Relaxed structures from a DFT study of Nb on Zn's site in ZnS (F-43m)

They can include metastable forms and reference structures, such as a clean host or a free molecule. Learned potentials proposed many of the starting structures, and made any amorphous part.

A periodic cell (NbS27Zn26, charge +3), relaxed in r2SCAN with forces of up to 0.17 eV/Å left:
54
Lattice="-8.0852 0 8.0852 0 8.0852 8.0852 -8.0852 8.0852 0" pbc="T T T"
Zn -2.795 2.799 0.117
Zn -5.302 5.311 0.092
Zn -5.387 2.71 2.701
Zn -2.704 5.388 2.705
Zn -2.782 0.106 2.783
Zn -0.109 2.793 2.788
Zn -7.993 5.305 2.788
Zn -5.303 7.995 2.781
S -4.042 4.038 4.044
S -6.741 6.744 4.06
S -9.424 9.426 4.064
Zn -5.297 0.108 5.298
Zn -7.98 2.788 5.302
Zn -0.092 5.308 5.3
Zn -2.788 7.989 5.298
Zn -2.699 2.709 5.386
Zn -10.759 5.42 5.411
Zn -5.381 5.388 5.38
Zn -8.083 8.089 5.422
Zn -5.415 10.766 5.413
S -6.744 4.062 6.745
S -9.429 6.743 6.74
S -4.061 6.744 6.743
S -12.105 9.426 6.745
S -6.741 9.431 6.74
S -9.423 12.112 6.747
Zn -5.296 2.794 7.977
Zn -2.783 5.31 7.992
Zn -8.084 5.432 8.083
Zn -10.747 8.09 8.087
Zn -5.425 8.091 8.082
Zn -8.085 10.755 8.085
Nb -8.072 16.101 8.101
S -9.424 4.064 9.425
S -12.108 6.744 9.429
S -6.739 6.741 9.43
S -14.863 9.409 9.385
S -9.43 9.432 9.429
S -4.064 9.426 9.428
S -6.745 12.113 9.426
S -9.454 14.825 9.443
S -12.129 12.124 9.452
Zn -8.087 8.091 10.745
Zn -5.41 5.419 10.758
Zn -10.758 10.766 10.756
S -9.427 6.746 12.109
S -6.745 9.426 12.108
S -12.128 9.46 12.128
S -14.802 12.124 12.125
S -9.455 12.121 12.133
S -12.125 14.808 12.127
S -12.124 12.124 14.803
S -14.804 14.825 14.804
S -9.374 9.39 14.886

A periodic cell (NbS27Zn26, charge +1, atomic moments summing to 1.5 μB), relaxed in r2SCAN:
54
Lattice="-8.0852 0 8.0852 0 8.0852 8.0852 -8.0852 8.0852 0" pbc="T T T"
Zn -2.726 2.737 0.033
Zn -5.342 5.352 0.029
Zn -2.737 0.038 2.736
Zn -5.39 2.702 2.696
Zn -0.031 2.74 2.727
Zn -8.057 5.351 2.743
Zn -2.698 5.394 2.698
Zn -5.351 8.068 2.735
S -4.041 4.038 4.043
S -6.737 6.739 4.046
S -9.429 9.432 4.045
Zn -5.349 0.038 5.348
Zn -0.029 5.354 5.342
Zn -8.052 2.738 5.359
Zn -2.696 2.701 5.389
Zn -10.771 5.404 5.4
Zn -5.387 5.393 5.386
Zn -8.085 8.092 5.396
Zn -2.733 8.068 5.353
Zn -5.398 10.777 5.399
S -6.738 4.052 6.739
S -9.431 6.739 6.739
S -4.046 6.739 6.737
S -12.123 9.431 6.741
S -6.738 9.431 6.739
S -9.43 12.126 6.739
Zn -5.357 2.74 8.051
Zn -8.086 5.408 8.085
Zn -2.743 5.353 8.054
Zn -10.773 8.091 8.085
Zn -5.398 8.092 8.084
Zn -8.086 10.779 8.085
Nb -8.079 16.126 8.091
S -9.431 4.051 9.434
S -12.124 6.74 9.435
S -6.737 6.74 9.432
S -9.431 9.43 9.432
S -4.046 9.432 9.432
S -12.131 12.121 9.443
S -6.739 12.125 9.432
S -14.786 9.474 9.466
S -9.492 14.766 9.49
Zn -5.401 5.405 10.77
Zn -8.086 8.091 10.772
Zn -10.772 10.778 10.771
S -9.433 6.74 12.126
S -12.126 9.449 12.129
S -6.74 9.431 12.125
S -14.811 12.121 12.125
S -9.443 12.12 12.134
S -12.127 14.813 12.128
S -9.461 9.468 14.795
S -12.121 12.12 14.814
S -14.763 14.767 14.766

A periodic cell (NbS27Zn26, charge -1), relaxed in r2SCAN with forces of up to 0.28 eV/Å left:
54
Lattice="-8.0852 0 8.0852 0 8.0852 8.0852 -8.0852 8.0852 0" pbc="T T T"
S -4.04 4.034 4.043
S -6.732 6.729 4.046
S -9.433 9.427 4.035
Zn -10.786 5.402 5.385
Zn -5.391 5.389 5.395
Zn -8.087 8.091 5.377
Zn -10.783 10.766 5.388
S -6.737 4.036 6.738
S -9.429 6.735 6.739
S -4.039 6.727 6.736
S -12.136 9.426 6.738
S -6.735 9.423 6.74
S -9.439 12.111 6.732
Nb -8.087 0.045 8.08
Zn -8.086 5.385 8.086
Zn -10.793 8.089 8.082
Zn -5.373 8.09 8.088
Zn -13.454 10.796 8.107
Zn -8.085 10.792 8.085
Zn -10.769 13.472 8.111
S -9.433 4.033 9.435
S -12.127 6.73 9.438
S -6.737 6.737 9.431
S -9.431 9.424 9.435
S -4.029 9.426 9.438
S -12.121 12.138 9.441
S -6.728 12.107 9.441
S -14.761 9.495 9.498
S -9.439 14.784 9.452
Zn -10.775 5.39 10.777
Zn -5.386 5.401 10.784
Zn -13.459 8.095 10.798
Zn -8.082 8.088 10.794
Zn -16.148 10.799 10.806
Zn -10.779 10.791 10.774
Zn -5.386 10.763 10.784
Zn -8.097 13.467 10.777
Zn -10.768 16.121 10.776
S -9.436 6.73 12.131
S -6.734 9.425 12.139
S -12.13 9.461 12.125
S -14.809 12.14 12.138
S -9.449 12.14 12.117
S -12.128 14.827 12.128
Zn -8.103 10.805 13.446
Zn -10.803 8.096 13.454
Zn -13.48 10.79 13.478
Zn -16.15 13.47 13.483
Zn -13.482 16.122 13.487
S -9.504 9.507 14.747
S -12.139 12.141 14.809
S -14.809 14.784 14.811
Zn -10.808 10.803 16.15
Zn -13.482 13.471 16.154

A periodic cell (NbS27Zn26, atomic moments summing to 2 μB), relaxed in r2SCAN:
54
Lattice="-8.0852 0 8.0852 0 8.0852 8.0852 -8.0852 8.0852 0" pbc="T T T"
Zn -2.75 2.747 0.024
Zn -5.384 5.396 0.02
Zn -5.383 2.688 2.701
Zn -8.064 5.394 2.703
Zn -2.682 5.375 2.695
Zn -10.77 8.075 2.711
Zn -5.37 8.062 2.717
S -4.034 4.029 4.05
S -6.723 6.72 4.06
S -9.421 9.425 4.052
Zn -8.055 2.748 5.334
Zn -2.76 8.021 5.325
Zn -10.777 5.393 5.393
Zn -5.388 5.374 5.404
Zn -13.462 8.075 5.4
Zn -8.076 8.084 5.395
Zn -10.771 10.781 5.401
S -9.427 6.729 6.743
S -12.119 9.424 6.749
S -6.729 9.428 6.744
S -9.421 12.124 6.748
S -6.731 4.021 6.755
S -4.042 6.713 6.753
Zn -8.083 5.39 8.088
Zn -10.776 8.083 8.094
Zn -5.388 8.087 8.088
Zn -13.458 10.777 8.112
Zn -8.076 10.785 8.095
Zn -10.769 13.472 8.106
S -9.416 4.019 9.439
S -12.112 6.721 9.448
S -6.73 6.726 9.439
S -9.426 9.427 9.441
S -4.032 9.417 9.443
S -12.12 12.125 9.442
S -6.725 12.12 9.446
S -14.77 9.422 9.486
S -9.425 14.797 9.467
Zn -8.081 8.085 10.781
Zn -16.143 10.778 10.799
Zn -10.776 10.782 10.788
Zn -13.468 13.477 10.787
S -9.418 6.714 12.127
S -12.141 9.437 12.113
S -6.726 9.415 12.136
S -14.813 12.124 12.136
S -9.434 12.148 12.11
S -12.123 14.825 12.133
Zn -13.467 10.781 13.479
Zn -16.15 13.473 13.485
S -9.65 9.608 14.6
S -12.147 12.149 14.822
S -14.792 14.8 14.832
Nb -8.233 8.251 16.026

A periodic cell (NbS27Zn26, charge +2, atomic moments summing to 0.7 μB), relaxed in r2SCAN with forces of up to 0.25 eV/Å left:
54
Lattice="-8.0852 0 8.0852 0 8.0852 8.0852 -8.0852 8.0852 0" pbc="T T T"
Zn -2.749 2.755 0.08
Zn -5.299 5.312 0.071
Zn -5.39 2.707 2.702
Zn -2.694 5.394 2.708
Zn -2.766 0.072 2.765
Zn -0.07 2.771 2.766
Zn -8.038 5.335 2.756
Zn -5.331 8.04 2.753
S -4.041 4.041 4.044
S -6.748 6.746 4.041
S -9.423 9.424 4.053
Zn -5.322 0.072 5.321
Zn -8.015 2.769 5.32
Zn -0.049 5.335 5.328
Zn -2.752 8.037 5.334
Zn -2.695 2.706 5.383
Zn -10.763 5.413 5.411
Zn -5.393 5.394 5.375
Zn -8.082 8.092 5.413
Zn -5.402 10.769 5.412
S -6.747 4.061 6.736
S -9.429 6.744 6.741
S -4.061 6.741 6.73
S -12.108 9.426 6.736
S -6.74 9.43 6.743
S -9.423 12.12 6.737
Zn -5.335 2.759 8.006
Zn -2.783 5.316 8.012
Zn -8.086 5.424 8.085
Zn -10.76 8.09 8.087
Zn -5.411 8.091 8.082
Zn -8.085 10.769 8.084
Nb -8.079 16.124 8.094
S -9.422 4.06 9.436
S -12.11 6.742 9.441
S -6.74 6.744 9.43
S -9.429 9.431 9.427
S -4.062 9.426 9.437
S -14.808 9.463 9.409
S -12.142 12.113 9.446
S -6.746 12.12 9.434
S -9.511 14.784 9.432
Zn -5.408 5.414 10.758
Zn -8.089 8.092 10.755
Zn -10.768 10.769 10.757
S -9.421 6.745 12.129
S -6.746 9.425 12.117
S -12.125 9.454 12.13
S -14.796 12.123 12.129
S -9.457 12.12 12.129
S -12.127 14.803 12.129
S -12.108 12.109 14.809
S -14.745 14.78 14.825
S -9.439 9.452 14.857

A periodic cell (NbS64Zn63, charge +3), relaxed in r2SCAN:
128
Lattice="-10.7802 0 10.7802 0 10.7802 10.7802 -10.7802 10.7802 0" pbc="T T T"
Zn -5.389 5.39 0.001
Zn -2.804 2.806 0.109
Zn -7.981 7.982 0.102
Zn -5.421 2.716 2.713
Zn -8.07 5.369 2.711
Zn -2.714 5.425 2.713
Zn -5.365 8.073 2.712
Zn -2.801 0.108 2.801
Zn -0.107 2.806 2.802
Zn -10.678 7.981 2.801
Zn -7.979 10.677 2.801
S -4.041 4.041 4.04
S -6.74 6.741 4.042
S -9.437 9.436 4.066
S -12.124 12.126 4.068
Zn -5.391 0.004 5.39
Zn -8.07 2.717 5.361
Zn -2.713 2.717 5.419
Zn -10.78 5.39 5.392
Zn -5.391 5.391 5.39
Zn -0.002 5.391 5.388
Zn -13.471 8.091 5.413
Zn -8.07 8.073 5.416
Zn -2.713 8.072 5.363
Zn -10.781 10.782 5.437
Zn -5.39 10.78 5.391
Zn -8.089 13.473 5.414
S -6.741 4.042 6.74
S -9.446 6.737 6.735
S -4.042 6.741 6.739
S -12.13 9.431 6.745
S -6.737 9.445 6.736
S -14.825 12.117 6.737
S -9.43 12.129 6.745
S -12.116 14.826 6.738
Zn -7.979 0.108 7.979
Zn -10.673 2.805 7.979
Zn -0.103 7.982 7.98
Zn -2.803 10.677 7.978
Zn -5.362 2.717 8.068
Zn -13.472 5.417 8.088
Zn -8.069 5.424 8.067
Zn -2.712 5.369 8.069
Zn -16.148 8.091 8.09
Zn -10.777 8.095 8.093
Zn -5.419 8.071 8.068
Zn -13.468 10.786 8.092
Zn -8.093 10.778 8.092
Zn -10.784 13.47 8.092
Zn -5.415 13.474 8.089
Zn -8.09 16.151 8.089
S -9.436 4.069 9.436
S -12.13 6.745 9.431
S -6.736 6.737 9.445
S -14.816 9.431 9.431
S -9.434 9.434 9.435
S -4.067 9.436 9.436
S -17.493 12.125 9.437
S -12.126 12.126 9.435
S -6.745 12.129 9.431
S -14.823 14.826 9.445
S -9.43 14.815 9.431
S -12.124 17.494 9.437
Zn -7.979 2.805 10.673
Zn -2.801 7.982 10.677
Zn -10.781 5.441 10.78
Zn -5.393 5.39 10.779
Zn -13.468 8.095 10.784
Zn -8.093 8.095 10.777
Zn -16.123 10.782 10.78
Zn -10.781 10.782 10.78
Zn -5.438 10.782 10.781
Zn -13.469 13.47 10.777
Zn -8.093 13.47 10.784
Zn -10.781 16.124 10.78
Nb -10.777 21.539 10.783
S -12.125 4.069 12.126
S -14.826 6.738 12.116
S -9.431 6.745 12.13
S -17.495 9.436 12.124
S -12.127 9.434 12.126
S -6.745 9.43 12.13
S -20.238 12.108 12.102
S -14.816 12.129 12.131
S -9.434 12.126 12.126
S -4.068 12.126 12.125
S -17.52 14.821 12.146
S -12.13 14.815 12.13
S -6.738 14.826 12.116
S -14.824 17.517 12.143
S -9.437 17.494 12.124
S -12.125 20.224 12.121
Zn -8.089 5.418 13.472
Zn -10.785 8.095 13.468
Zn -5.413 8.092 13.471
Zn -13.469 10.778 13.468
Zn -8.093 10.786 13.468
Zn -16.148 13.473 13.472
Zn -10.777 13.469 13.468
Zn -13.472 16.151 13.471
S -12.116 6.738 14.826
S -14.825 9.445 14.824
S -9.431 9.43 14.816
S -17.519 12.143 14.823
S -12.13 12.129 14.816
S -6.737 12.116 14.825
S -20.195 14.821 14.821
S -14.825 14.825 14.824
S -9.446 14.825 14.823
S -17.515 17.517 14.826
S -12.143 17.516 14.825
S -14.823 20.198 14.823
Zn -8.09 8.091 16.148
Zn -10.78 10.782 16.123
Zn -13.472 13.474 16.146
Zn -16.171 16.173 16.17
S -12.125 9.437 17.495
S -14.822 12.146 17.52
S -9.437 12.125 17.493
S -17.517 14.826 17.516
S -12.146 14.819 17.521
S -20.199 17.517 17.517
S -14.825 17.517 17.516
S -17.518 20.198 17.518
S -12.097 12.102 20.246
S -14.82 14.82 20.195
S -17.517 17.516 20.199
S -20.219 20.225 20.219

A periodic cell (NbS64Zn63, charge +1, atomic moments summing to 1.5 μB), relaxed in r2SCAN:
128
Lattice="-10.7802 0 10.7802 0 10.7802 10.7802 -10.7802 10.7802 0" pbc="T T T"
Zn -2.745 2.748 0.027
Zn -5.39 5.389 0.011
Zn -8.034 8.036 0.024
Zn -2.747 0.027 2.746
Zn -5.397 2.701 2.701
Zn -0.026 2.748 2.745
Zn -8.079 5.383 2.701
Zn -2.701 5.399 2.701
Zn -10.757 8.036 2.746
Zn -5.383 8.08 2.701
Zn -8.035 10.76 2.746
S -4.042 4.041 4.042
S -6.738 6.736 4.042
S -9.433 9.434 4.046
S -12.125 12.125 4.046
Zn -5.39 0.01 5.39
Zn -8.079 2.701 5.383
Zn -2.701 2.701 5.397
Zn -10.769 5.389 5.39
Zn -5.39 5.391 5.39
Zn -0.011 5.389 5.39
Zn -13.474 8.087 5.401
Zn -8.079 8.08 5.397
Zn -2.701 8.08 5.383
Zn -10.78 10.781 5.408
Zn -5.39 10.768 5.39
Zn -8.086 13.474 5.401
S -6.738 4.041 6.738
S -9.432 6.738 6.739
S -4.042 6.736 6.738
S -12.128 9.431 6.74
S -6.74 9.43 6.74
S -14.821 12.127 6.739
S -9.432 12.127 6.741
S -12.129 14.819 6.739
Zn -8.034 0.027 8.033
Zn -10.754 2.749 8.034
Zn -0.024 8.036 8.033
Zn -2.746 10.76 8.035
Zn -5.383 2.701 8.079
Zn -13.474 5.4 8.086
Zn -8.08 5.398 8.079
Zn -2.701 5.383 8.079
Zn -16.159 8.086 8.086
Zn -10.778 8.088 8.087
Zn -5.397 8.08 8.079
Zn -13.473 10.783 8.087
Zn -8.088 10.778 8.088
Zn -10.783 13.473 8.088
Zn -5.401 13.474 8.086
Zn -8.087 16.16 8.086
S -9.436 4.047 9.435
S -12.129 6.74 9.431
S -6.739 6.737 9.432
S -14.82 9.431 9.432
S -9.433 9.431 9.433
S -4.046 9.434 9.434
S -17.514 12.124 9.436
S -12.127 12.125 9.433
S -6.741 12.127 9.432
S -14.821 14.819 9.431
S -9.432 14.818 9.433
S -12.126 17.514 9.434
Nb -10.781 0.005 10.779
Zn -8.035 2.749 10.753
Zn -10.781 5.412 10.78
Zn -5.39 5.389 10.768
Zn -2.747 8.036 10.755
Zn -13.473 8.088 10.783
Zn -8.087 8.088 10.778
Zn -16.153 10.78 10.781
Zn -10.78 10.781 10.78
Zn -5.408 10.781 10.779
Zn -13.473 13.473 10.777
Zn -8.088 13.473 10.783
Zn -10.78 16.154 10.78
S -12.125 4.047 12.125
S -14.821 6.738 12.129
S -9.431 6.74 12.129
S -17.515 9.434 12.127
S -12.127 9.431 12.127
S -6.74 9.431 12.128
S -14.819 12.127 12.129
S -9.433 12.125 12.128
S -4.047 12.124 12.125
S -17.506 14.832 12.136
S -12.128 14.818 12.128
S -6.739 14.818 12.13
S -14.834 17.505 12.136
S -9.434 17.514 12.126
S -20.169 12.175 12.171
S -12.171 20.171 12.17
Zn -8.086 5.4 13.474
Zn -10.783 8.088 13.473
Zn -5.401 8.087 13.474
Zn -13.473 10.778 13.472
Zn -8.087 10.783 13.473
Zn -16.16 13.474 13.474
Zn -10.778 13.473 13.472
Zn -13.474 16.16 13.474
S -12.128 6.738 14.822
S -14.82 9.43 14.821
S -9.432 9.431 14.82
S -17.506 12.136 14.835
S -12.128 12.127 14.82
S -6.739 12.127 14.822
S -20.204 14.832 14.834
S -14.823 14.821 14.824
S -9.431 14.818 14.821
S -17.517 17.515 14.823
S -12.136 17.505 14.834
S -14.833 20.203 14.834
Zn -8.086 8.086 16.159
Zn -10.781 10.781 16.152
Zn -13.474 13.475 16.16
Zn -16.17 16.171 16.17
S -12.127 9.434 17.515
S -14.834 12.136 17.506
S -9.436 12.124 17.514
S -17.517 14.821 17.517
S -12.136 14.832 17.507
S -20.205 17.505 17.507
S -14.822 17.515 17.518
S -17.507 20.203 17.507
S -12.173 12.176 20.168
S -14.834 14.832 20.204
S -17.506 17.504 20.205
S -20.17 20.171 20.17

A periodic cell (NbS64Zn63, atomic moments summing to 2 μB), relaxed in r2SCAN:
128
Lattice="-10.7802 0 10.7802 0 10.7802 10.7802 -10.7802 10.7802 0" pbc="T T T"
Zn -2.768 2.761 0.024
Zn -5.406 5.407 0
Zn -8.066 8.072 0.011
Zn -5.391 2.694 2.698
Zn -8.083 5.386 2.697
Zn -2.693 5.388 2.697
Zn -10.769 8.07 2.716
Zn -5.385 8.081 2.697
Zn -13.473 10.767 2.705
Zn -8.061 10.769 2.72
S -4.041 4.038 4.043
S -6.735 6.732 4.045
S -12.126 12.127 4.043
S -9.425 9.425 4.053
Zn -5.389 0.002 5.391
Zn -8.082 2.694 5.389
Zn -10.78 5.406 5.375
Zn -5.389 5.389 5.391
Zn -13.473 8.086 5.39
Zn -8.082 8.081 5.396
Zn -2.692 8.077 5.387
Zn -10.779 10.779 5.389
Zn -5.407 10.774 5.373
Zn -13.474 13.474 5.391
Zn -8.084 13.473 5.391
Zn -10.78 16.17 5.393
S -6.737 4.038 6.739
S -9.431 6.731 6.74
S -4.04 6.733 6.74
S -12.125 9.43 6.739
S -6.734 9.426 6.74
S -14.821 12.125 6.74
S -9.432 12.124 6.739
S -12.126 14.82 6.739
Zn -10.752 2.76 8.011
Zn -2.777 10.731 8.003
Zn -13.479 5.399 8.081
Zn -8.083 5.388 8.087
Zn -16.17 8.086 8.087
Zn -10.779 8.084 8.085
Zn -5.393 8.077 8.088
Zn -18.855 10.767 8.088
Zn -13.474 10.779 8.087
Zn -8.084 10.779 8.085
Zn -16.17 13.474 8.087
Zn -10.778 13.475 8.087
Zn -5.398 13.477 8.08
Zn -13.473 16.17 8.088
Zn -8.085 16.171 8.088
S -9.428 4.034 9.438
S -12.126 6.733 9.434
S -6.737 6.73 9.434
S -14.822 9.43 9.435
S -9.431 9.429 9.434
S -4.045 9.42 9.439
S -17.518 12.126 9.435
S -12.126 12.125 9.434
S -6.736 12.125 9.434
S -14.822 14.82 9.434
S -9.432 14.821 9.435
S -12.126 17.518 9.435
Zn -10.781 5.39 10.78
Zn -13.475 8.084 10.782
Zn -8.084 8.084 10.78
Zn -16.172 10.779 10.782
Zn -10.779 10.78 10.781
Zn -5.392 10.781 10.78
Zn -18.855 13.474 10.799
Zn -13.474 13.475 10.782
Zn -8.084 13.477 10.782
Zn -16.168 16.17 10.78
Zn -10.778 16.174 10.783
Zn -13.47 18.859 10.796
S -12.123 4.033 12.132
S -14.821 6.731 12.129
S -9.433 6.735 12.127
S -17.508 9.426 12.136
S -12.126 9.43 12.129
S -6.738 9.43 12.128
S -14.821 12.124 12.129
S -9.431 12.125 12.13
S -4.04 12.119 12.134
S -17.512 14.826 12.132
S -12.125 14.821 12.129
S -6.733 14.82 12.129
S -14.826 17.513 12.13
S -9.427 17.512 12.134
S -20.174 12.115 12.167
S -12.116 20.185 12.159
Zn -8.084 5.392 13.476
Zn -10.781 8.084 13.476
Zn -5.39 8.085 13.476
Zn -13.476 10.779 13.477
Zn -8.084 10.78 13.476
Zn -21.541 13.474 13.487
Zn -16.169 13.473 13.476
Zn -10.779 13.477 13.477
Zn -13.473 16.171 13.476
S -12.126 6.73 14.823
S -14.82 9.426 14.826
S -9.432 9.429 14.822
S -17.512 12.133 14.829
S -12.126 12.125 14.824
S -6.736 12.126 14.823
S -20.209 14.826 14.829
S -14.825 14.826 14.817
S -9.431 14.821 14.827
S -17.518 17.517 14.823
S -12.134 17.515 14.826
S -14.827 20.211 14.828
Zn -8.084 8.085 16.171
Zn -10.78 10.78 16.167
Zn -13.48 13.477 16.162
Zn -16.17 16.172 16.17
S -12.121 9.42 17.515
S -14.864 12.134 17.476
S -9.425 12.118 17.518
S -17.524 14.826 17.515
S -12.139 14.858 17.48
S -20.211 17.513 17.515
S -14.826 17.524 17.515
S -17.513 20.212 17.513
Zn -21.545 18.859 18.87
S -12.358 12.334 19.979
S -14.861 14.858 20.201
S -17.516 17.516 20.207
S -20.183 20.187 20.224
Nb -10.953 10.96 21.39

A periodic cell (NbS64Zn63, charge +2, atomic moments summing to 0.7 μB), relaxed in r2SCAN:
128
Lattice="-10.7802 0 10.7802 0 10.7802 10.7802 -10.7802 10.7802 0" pbc="T T T"
Zn -5.388 5.39 0.017
Zn -2.766 2.767 0.069
Zn -8.008 8.012 0.066
Zn -5.411 2.709 2.71
Zn -8.082 5.38 2.708
Zn -2.7 5.41 2.712
Zn -5.371 8.079 2.712
Zn -2.774 0.067 2.768
Zn -0.068 2.772 2.768
Zn -10.721 8.016 2.761
Zn -8.011 10.719 2.764
S -4.04 4.042 4.043
S -6.739 6.738 4.042
S -9.441 9.439 4.046
S -12.12 12.121 4.049
Zn -5.391 0.011 5.39
Zn -8.081 2.705 5.38
Zn -2.7 2.705 5.398
Zn -10.774 5.391 5.388
Zn -5.39 5.391 5.39
Zn -0.007 5.392 5.391
Zn -13.474 8.089 5.403
Zn -8.081 8.079 5.394
Zn -2.699 8.079 5.385
Zn -10.78 10.781 5.422
Zn -5.39 10.772 5.389
Zn -8.086 13.472 5.404
S -6.74 4.042 6.737
S -9.439 6.742 6.731
S -4.042 6.738 6.737
S -12.13 9.431 6.74
S -6.745 9.435 6.73
S -14.818 12.125 6.733
S -9.431 12.128 6.741
S -12.123 14.82 6.736
Zn -8.008 0.067 8.012
Zn -10.713 2.771 8.012
Zn -0.062 8.016 8.017
Zn -2.769 10.718 8.016
Zn -5.371 2.709 8.069
Zn -13.476 5.404 8.09
Zn -8.081 5.411 8.066
Zn -2.699 5.38 8.071
Zn -16.154 8.086 8.088
Zn -10.779 8.091 8.088
Zn -5.411 8.079 8.065
Zn -13.472 10.785 8.088
Zn -8.089 10.778 8.088
Zn -10.784 13.472 8.089
Zn -5.405 13.475 8.089
Zn -8.084 16.156 8.09
S -9.438 4.058 9.432
S -12.13 6.741 9.43
S -6.742 6.738 9.428
S -14.817 9.43 9.431
S -9.433 9.432 9.432
S -4.064 9.433 9.428
S -17.497 12.127 9.43
S -12.127 12.125 9.433
S -6.743 12.128 9.431
S -14.817 14.823 9.429
S -9.43 14.816 9.431
S -12.121 17.505 9.435
Zn -8.015 2.768 10.71
Zn -2.773 8.013 10.712
Zn -10.78 5.426 10.78
Zn -5.392 5.391 10.761
Zn -13.472 8.09 10.784
Zn -8.089 8.09 10.775
Zn -16.137 10.782 10.779
Zn -10.781 10.78 10.78
Zn -5.424 10.782 10.78
Zn -13.472 13.473 10.775
Zn -8.089 13.473 10.784
Zn -10.781 16.138 10.78
Nb -10.777 21.54 10.782
S -12.122 4.058 12.128
S -14.819 6.738 12.132
S -9.43 6.742 12.129
S -17.497 9.433 12.13
S -12.127 9.431 12.128
S -6.743 9.43 12.129
S -20.185 12.133 12.108
S -14.817 12.128 12.129
S -9.433 12.126 12.127
S -4.064 12.127 12.13
S -17.51 14.828 12.131
S -12.13 14.816 12.129
S -6.743 14.823 12.13
S -14.834 17.507 12.132
S -9.439 17.505 12.124
S -12.175 20.202 12.119
Zn -8.085 5.405 13.469
Zn -10.783 8.091 13.471
Zn -5.407 8.086 13.471
Zn -13.472 10.778 13.471
Zn -8.089 10.785 13.471
Zn -16.156 13.475 13.471
Zn -10.777 13.472 13.47
Zn -13.476 16.157 13.469
S -12.122 6.741 14.828
S -14.816 9.434 14.829
S -9.43 9.43 14.819
S -17.511 12.136 14.826
S -12.129 12.128 14.819
S -6.743 12.125 14.827
S -20.201 14.825 14.825
S -14.823 14.822 14.824
S -9.437 14.82 14.824
S -17.518 17.515 14.825
S -12.139 17.513 14.822
S -14.831 20.202 14.828
Zn -10.78 10.782 16.137
Zn -8.087 8.089 16.156
Zn -13.475 13.472 16.155
Zn -16.171 16.171 16.17
S -12.119 9.44 17.513
S -14.829 12.136 17.514
S -9.44 12.121 17.511
S -17.517 14.822 17.516
S -12.139 14.824 17.515
S -20.201 17.513 17.518
S -14.822 17.515 17.515
S -17.509 20.203 17.513
S -12.154 12.129 20.236
S -14.83 14.827 20.21
S -17.506 17.507 20.208
S -20.168 20.2 20.22

A periodic cell (NbS27Zn26, charge +3), relaxed in HSE06:
54
Lattice="-8.0852 0 8.0852 0 8.0852 8.0852 -8.0852 8.0852 0" pbc="T T T"
Zn -2.796 2.8 0.116
Zn -5.297 5.305 0.093
Zn -5.388 2.709 2.7
Zn -2.703 5.391 2.703
Zn -2.788 0.108 2.788
Zn -0.109 2.797 2.792
Zn -7.991 5.3 2.792
Zn -5.296 7.991 2.788
S -4.041 4.04 4.043
S -6.745 6.746 4.059
S -9.422 9.424 4.063
Zn -5.295 0.108 5.295
Zn -7.976 2.793 5.297
Zn -0.093 5.304 5.296
Zn -2.792 7.985 5.294
Zn -2.697 2.708 5.386
Zn -10.759 5.419 5.412
Zn -5.384 5.39 5.382
Zn -8.084 8.091 5.427
Zn -5.414 10.765 5.413
S -6.747 4.063 6.747
S -9.43 6.741 6.74
S -4.061 6.746 6.746
S -12.106 9.424 6.747
S -6.74 9.432 6.741
S -9.422 12.114 6.747
Zn -5.293 2.796 7.975
Zn -2.788 5.304 7.99
Zn -8.085 5.436 8.084
Zn -10.743 8.091 8.086
Zn -5.429 8.091 8.083
Zn -8.086 10.752 8.085
Nb -8.075 16.114 8.095
S -9.422 4.064 9.424
S -12.109 6.746 9.425
S -6.739 6.741 9.431
S -14.866 9.403 9.384
S -9.429 9.432 9.43
S -4.064 9.424 9.425
S -6.746 12.114 9.424
S -9.44 14.834 9.434
S -12.129 12.123 9.456
Zn -8.087 8.091 10.742
Zn -5.411 5.419 10.758
Zn -10.758 10.765 10.756
S -9.423 6.746 12.111
S -6.747 9.424 12.108
S -12.126 9.459 12.129
S -14.798 12.123 12.125
S -9.456 12.12 12.134
S -12.126 14.801 12.128
S -12.124 12.123 14.799
S -14.816 14.833 14.818
S -9.375 9.387 14.886

A periodic cell (NbS27Zn26, charge +2, net moment 1 μB), relaxed in HSE06:
54
Lattice="-8.0852 0 8.0852 0 8.0852 8.0852 -8.0852 8.0852 0" pbc="T T T"
Zn -2.741 2.753 0.077
Zn -5.31 5.323 0.072
Zn -5.392 2.706 2.706
Zn -2.693 5.397 2.713
Zn -2.764 0.072 2.763
Zn -0.063 2.765 2.76
Zn -8.035 5.336 2.753
Zn -5.329 8.035 2.753
S -4.042 4.043 4.043
S -6.751 6.749 4.04
S -9.421 9.426 4.049
Zn -5.324 0.071 5.323
Zn -8.022 2.763 5.327
Zn -0.051 5.336 5.332
Zn -2.753 8.033 5.333
Zn -2.693 2.706 5.379
Zn -10.766 5.408 5.411
Zn -5.393 5.397 5.371
Zn -8.085 8.092 5.414
Zn -5.399 10.771 5.414
S -6.747 4.061 6.732
S -9.431 6.74 6.74
S -4.062 6.744 6.732
S -12.111 9.431 6.736
S -6.739 9.431 6.741
S -9.424 12.118 6.738
Zn -5.342 2.757 8.008
Zn -2.774 5.325 8.011
Zn -8.085 5.421 8.085
Zn -10.759 8.092 8.084
Zn -5.412 8.092 8.086
Zn -8.085 10.766 8.085
Nb -8.078 16.116 8.094
S -9.422 4.061 9.439
S -12.107 6.743 9.439
S -6.738 6.74 9.432
S -14.814 9.439 9.402
S -9.43 9.431 9.429
S -4.059 9.431 9.435
S -12.137 12.118 9.439
S -6.745 12.118 9.433
S -9.498 14.801 9.428
Zn -5.404 5.409 10.759
Zn -8.086 8.092 10.755
Zn -10.77 10.771 10.756
S -9.418 6.749 12.13
S -6.748 9.425 12.122
S -12.125 9.454 12.129
S -14.799 12.123 12.131
S -9.455 12.122 12.127
S -12.127 14.803 12.129
S -12.113 12.115 14.817
S -14.759 14.798 14.828
S -9.432 9.427 14.865
